- Ir$_{3}$Ni$_{2}$Y (space group P6/mmm): r2SCAN D$_{calc}$ 13.89 g/cm^3, decomposition energy (negative if stable) 11 meV/atom, cohesive energy 6.24 eV per atom, N(E$_{F}$) 0.77 per eV per atom
- Hf2GaSbPo2 (space group P-4m2): r2SCAN atomic volume 26.6 Å³/atom
- Na$_{3}$TbTl$_{4}$ (space group R32): r2SCAN (remark: 4f moments left out) magnetic moment per atom 0.00 μ_B/atom
- Ba$_{2}$NaPo$_{4}$Tl (space group I-42m): HSE06 calculated E$_{g}$ (direct) 1.09 eV
- Li2ZnBr4 (space group Pmn21): r²SCAN+rVV10, for one domain at 0 K absolute c-axis piezoelectric strain coefficient d$_{33}$ 11.5 pC/N
- BaPdSi3 (space group I4mm): isotropic Eliashberg theory in r²SCAN isotropic Eliashberg T$_{c}$ 3.4 K
- AsCNb$_{2}$ MAX phase: r2SCAN D$_{calc}$ 7.88 g/cm^3, decomposition energy (negative if stable) -6 meV/atom, cohesive energy 6.59 eV per atom, N(E$_{F}$) 0.33 per eV per atom [lab value: density = 8.025 g/cm³ (theoretical density from lattice parameters)]
- Se$_{2}$Ti (space group P6$_{3}$/mmc): HSE06+D3 calculated band gap E$_{g}$ 0.00 eV [lab value: Se2Ti (1T, normal state (1x1x1), P-3m1): band gap = 0.07 eV (300 K, earlier equilibrium experiments)]
- Cs$_{3}$CuS$_{9}$Te (space group Cmce): HSE06 calculated E$_{g}$ (direct) 2.36 eV
- tetragonal Fe2B (space group I4/mcm): PBEsol electrical resistivity due to phonon scattering at 300 K along the least resistive direction 10.11 uOhm cm, average current spin polarisation with electron–phonon scattering alone 48 %, absolute value of the average spin polarisation of the phonon-limited current 48 %, largest phonon-limited transport spin polarisation along any direction 54 %
- Be$_{2}$CLaPt$_{2}$ (space group I4/mmm): r2SCAN atomic volume 14.8 Å³/atom
- BeK$_{2}$Se$_{2}$ (space group Ibam): r²SCAN+rVV10 (remark: without LO-TO splitting) highest optical phonon frequency at Γ 485 cm^-1
- TbPd2SiP (space group I4mm, No. 107): a learned potential, quasi-harmonic to first order, on a structure that the potential relaxed and DFT didn't MLIP-predicted CLTE at T = 300 K, averaged over the three axes 11.9 ppm/K, average coefficient of linear thermal expansion between 300 and 1000 K from a machine-learned interatomic potential 12.6 ppm/K, Grüneisen parameter γ at 300 K (MLIP) 2.24, constant-volume temperature derivative of pressure at 300 K from a machine-learned force field 5.19 MPa/K, lattice thermal expansion coefficient (1/a)(da/dT) at 300 K with an ML potential 13.4 ppm/K, b-axis CTE at 300 K (ML potential) 13.4 ppm/K
- beta-B2O3 (space group Cmc21): r2SCAN magnetic moment per atom 0.00 μ_B/atom
- K$_{2}$O$_{3}$Sn$_{2}$ (space group R-3m): r2SCAN calculated band gap E$_{g}$ 2.49 eV
- CsLaO$_{6}$Zr$_{2}$ (space group Pmc2$_{1}$): PBEsol D$_{calc}$ 6.39 g/cm^3